Formula & Symmetry & Case & Functional & Remark & Result & measured \\
\hline
orthorhombic CaCl$_2$ & #58 & (010) surface plane, 13.0 Å film & r2SCAN+D3(BJ) & - & electron affinity (EA) 2.22 eV & - \\
beta-InSe & #194 & two-dimensional crystal, 1 layer & r2SCAN+rVV10 & - & electron affinity (EA) 4.29 eV & InSe (layered, R3m): electron affinity 4.45 eV (few layers) \\
HfS$_2$Se$_2$Sn & #156 & Bi$_\text{Sn}$, 1 in 4 & r2SCAN meta-GGA & doubtful: the moment doesn't fit the electron count, so bands are partly filled on this k-mesh & total magnetic moment per cell 0.556 Bohr magnetons; highest spin moment of any atom 0.050 Bohr magnetons & - \\
InSbSe$_2$Te & - & two-dimensional crystal & DFT (PBEsol) & - & mixing energy relative to isostructural InSbSe$_3$ and InSbTe$_3$ sheets 3.150 meV atom⁻¹ & - \\
HgMgS$_2$ & #160 & N$_\text{S}$ (next to 1 Hg and 3 Mg), under +1.5% of biaxial strain in the (0001) plane ({111} on the underlying cubic axes), 25% N & DFT (PBEsol) & - & total magnetic moment per cell 1 Bohr magnetons & - \\
FeNaO$_2$ & #12 & - & DFT (PBE) & - & calculated largest spacing between adjacent energy levels near the Fermi level 0.235 eV; calculated HOMO-LUMO gap 0.235 eV & - \\
Ag$_3$In & #164 & Ag$_\text{In}^{0}$, 36-atom cell & r2SCAN meta-GGA & doubtful & density of states within about 0.4 eV of the Fermi energy 0.296 states/eV per atom & - \\
C$_2$PTa & #160 & (11-20) surface plane, 9.1 Å film & DFT (PBEsol) & - & height difference between the highest and lowest nuclei in the film 7.786 Å & - \\
Ca$_2$CdPd & #38 & - & PET-OMat-S (machine-learned potential) & without LO-TO splitting & highest optical phonon frequency at Γ 194 1/cm & - \\
AlW2Mo3 & Pm & - & DFT (PBE) & doubtful: it includes the strain energy of another functional's geometry & ΔE$_{mix}$ vs. P2/m WMo and P2/m AlMo -6.390 meV atom⁻¹ & - \\
Pt$_2$Si$_2$Th & #129 & (100) surface plane, 6.4 Å film & SevenNet-l3i5 (machine-learned potential) & - & surface energy per unit area 1.26 J/m2 & - \\
Co$_2$NiS$_4$ & #141 & Pd$_\text{Co}$, 1 in 8 & DFT (PBEsol) & - & substitution energy 0.80 eV & - \\
In3Ga2P3As2 & Imm2 & (100) surface, 8.3 Å film & RPBE & - & calculated direct gap E$_g$,dir 1.247 eV & - \\
CuPt-ordered AsGa$_2$Sb & #160 & V$_\text{As}^{0}$, 28-atom cell, from the pure elements & MACE-MPA-0 (machine-learned potential) & - & ΔE$_f$ 1.98 eV & - \\
CTa & #186 & (11-20) surface plane, 6.9 Å film & DFT (PBEsol) & doubtful: it includes the strain energy of another functional's geometry & surface energy per unit area 2.50 J/m2 & CTa (phase not stated): mean surface energy 1.29 J/m² (1373 K) \\
Pt & #225 & (001) surface plane, 15.7 Å film & DFT (PBEsol) & - & surface energy per unit area 2.21 J/m2 & Pt (Fm-3m): mean surface energy 2.28 J/m² (polycrystal) \\
AlYO3 & P3m1 & (11-20) surface, 8.3 Å film & HSE06@PBE & - & calculated direct gap E$_g$,dir 4.425 eV & - \\
MgO$_4$SiZn & #74 & - & DFT (PBEsol) & - & unit-cell parameter a 5.704 Å; length of lattice vector b 5.786 Å; c-axis lattice parameter 8.113 Å & - \\
GeN$_4$Si$_2$ & #11 & (010) surface plane, 6.0 Å film & DFT-LDA & doubtful: it includes the strain energy of another functional's geometry & surface energy per unit area 2.75 J/m2 & - \\
FeNiTe2 & P-3m1 & (11-20) surface, 7.8 Å film & r2SCAN meta-GGA & doubtful: it includes the strain energy of another functional's geometry & surface energy per unit area 0.40 J/m2 & - \\
4Hb-TaSe2 & P63/mmc & - & DFT-LDA & - & density of states within about 0.4 eV of the Fermi energy 0.542 states/eV per atom & - \\
IrSi$_2$Ti & #31 & - & PET-OMat-S (machine-learned potential) & without LO-TO splitting & highest optical phonon frequency at Γ 386 1/cm & - \\
fluorite-type NiSi$_2$ & - & In$_\text{Si}$, 1 in 16 & DFT (PBE) & - & unit-cell parameter a 5.497 Å; doped-site bond distance d$_{avg}$, averaged over the 4 nearest neighbours 2.493 Å; volume change per atom 2.926 % & - \\
Ag & - & (0001)-cut slab, about 14 Å thick, with Rh for the outermost Ag & DFT (PBE) & - & work function 5.31 eV & - \\
CdS$_4$SeZn$_4$ & #8 & V$_\text{S}^{0}$ (site 1 of 4), 30-atom cell, from the pure elements & DFT (PBE) & - & ΔE$_f$ 3.50 eV & - \\
rutile GeO$_2$ & #136 & V$_\text{O}^{0}$, 24-atom cell, Ge-rich & PBE+D3(BJ) & doubtful: it includes the strain energy of another functional's geometry & ΔE$_f$ 1.94 eV & - \\
fcc Rh & - & - & DFT (PBE) & - & density of states within about 0.2 eV of the Fermi energy 1.290 states/eV per atom; mean magnitude of the group velocity on the Fermi surface 6.135 10⁵ m/s & - \\
zinc-blende GaN & #216 & O$_\text{N}$, 1 in 16 & TPSS & doubtful: it includes the strain energy of another functional's geometry & substitution energy -1.05 eV & - \\
Al$_2$GaIn$_3$N$_6$ & #12 & - & DFT (PBEsol) & - & direction-averaged hole mass m$_h$ (harmonic mean) 0.569 m_e & - \\
tetragonal O$_3$W & #129 & V$_\text{O}^{0}$ (next to 2 W), 32-atom cell, W-rich & DFT (PBE) & - & ΔE$_f$ 0.77 eV & - \\
Al$_6$NP$_5$ & #157 & V$_\text{P}^{0}$ (site 1 of 2), 36-atom cell, from the pure elements & PET-OMat-S (machine-learned potential) & - & ΔE$_f$ 3.23 eV & - \\
L11 CuNi & - & (11-20) surface plane, 4.9 Å film & DFT (PBEsol) & - & density of states within about 0.2 eV of the Fermi energy 1.300 states/eV per atom; spin polarization P close to the Fermi level -64.42 %; highest spin moment of any atom 0.444 Bohr magnetons & - \\